DFT results

GGA-PBE predicts that silver (Ag) (No. 12) has a volume of 17.8 Å³/atom. Measurements on Ag (Fm-3m) find a volume of 17.05 Å³/atom (293 K, diffraction). MACE-MPA-0 (machine-learned potential) predicts that GeSi (No. 40) (-1% uniaxial strain along [010]) has an energy relative to the unstrained cell of 0.552 meV/atom and a uniaxial stress, positive in tension of -0.805 GPa. GGA-PBE gives WMo3N4 (P2/m) a formation energy of -0.34 eV/atom. GGA-PBE predicts that gallium vanadate (GaVO₄) (No. 65) has a hole mass (harmonic mean over directions) of 1.888 m_e, a shear modulus (Hill average) of 90.53 GPa, a Young's modulus (Hill average) of 231.8 GPa, a Poisson's ratio (Hill average) of 0.280 and a longitudinal speed of sound in a polycrystal of 7.705 km/s. DFT-LDA predicts that rock-salt cadmium sulphide (started as rocksalt) has a calculated band gap of 0.00 eV. Experiment gives CdS (phase not stated) a band gap of 2.43 eV (298 K, direct, bulk value). GGA-PBE predicts that Hf₇O₁₆Sr₂ (No. 148) (-2.25% biaxial strain in the (0001) plane, other dimensions held) has an energy relative to the unstrained cell of 18.92 meV/atom and a mean in-plane stress, positive in tension of -10.79 GPa. GFN1-xTB (tight binding) gives indium nitride (InN) (No. 187) (remark: doubtful: the cell is unstable against strain in DFT) a bulk modulus of 106 GPa. Experiment gives InN (P63mc) a bulk modulus of 125.5 GPa (powder, x-ray diffraction in a diamond-anvil cell). WC gives GaN₄Sc₂Y (No. 166) a hole mass (harmonic mean over directions) of 0.575 m_e. GGA-PBE gives GaB2N2P (P3m1) an electron effective mass of 0.33 m_e. DFT-LDA predicts that NiPd (No. 59) (spins alternating (110) planes) has a calculated band gap of 0.00 eV. PBEsol0 predicts that As₂Ga₅PSb₂ (No. 8) has a calculated band gap of 1.28 eV. GFN1-xTB (tight binding) gives GeSiSn (No. 8) (+0.8% biaxial strain in the (100) plane) a volume of 26.0 Å³/atom. PET-MAD-S 1.6 (machine-learned potential) predicts that PbSiBi2 (R3m) has a volume of 30.8 Å³/atom. GGA-PBE gives Ga5AlN6 (P31m) (-0.75% biaxial strain in the (0001) plane) a lattice constant a of 5.505 Å, a lattice constant c of 5.228 Å, a density of 5.563 g/cm³, a mean distance to the nearest neighbour of 1.932 Å, a shortest distance from N to its first shell of neighbours of 1.896 Å and a longest distance from N to its first shell of neighbours of 1.975 Å. GGA-PBEsol predicts that BeMg₂Te₆Zn₃ (No. 156) has a density of 4.919 g/cm³, a mean distance to the nearest neighbour of 2.606 Å, a lattice constant a of 4.305 Å, a lattice constant c of 21.44 Å and a mean distance from the Be site to its 4 nearest neighbours of 2.543 Å. GGA-PBE predicts that sodium niobate (NaNbO₃) (No. 160) (remark: doubtful) has a hole mass (harmonic mean over directions) of 1.710 m_e. PBE0@PBE predicts that GeO₈Zr₃ (No. 71) (+1% uniaxial strain along [010]) has a calculated smallest direct gap of 4.595 eV. GGA-PBEsol gives Ag₆SnZn (No. 25) (+2.4% biaxial strain in the (100) plane) a longest distance from Ag to its first shell of neighbours of 3.121 Å and a strain normal to the (100) plane of -2.256 %. GGA-PBEsol predicts that FePtPdNi (R3m) (-1% biaxial strain in the (10-10) plane) has a volume of 12.9 Å³/atom. DFT-LDA gives AlMo (No. 65) (+3% uniaxial strain along [100]) a density of states within about 0.2 eV of the Fermi level of 0.634 states/eV per atom. GGA-PBEsol gives AlLiLu₄S₈ (No. 216) an electron effective mass of 0.39 m_e. CHGNet 0.3.0 (machine-learned potential) gives MnFePt6 (P4/mmm) (+0.5% biaxial strain in the (100) plane) a volume of 15.0 Å³/atom. GGA-PBE gives SrTiO3 (Amm2) (+2% biaxial strain in the (010) plane, other dimensions held) (remark: without LO-TO splitting) a highest zone-center phonon of 556 cm-1. As measured, unstrained SrTiO3 (cubic perovskite, Pm-3m) has a highest zone-centre phonon of 546 cm⁻¹ (earlier experimental reports). r2SCAN meta-GGA gives Lu₂Ni₃Si₅ (No. 72) a density of states within about 0.4 eV of the Fermi level of 0.251 states/eV per atom.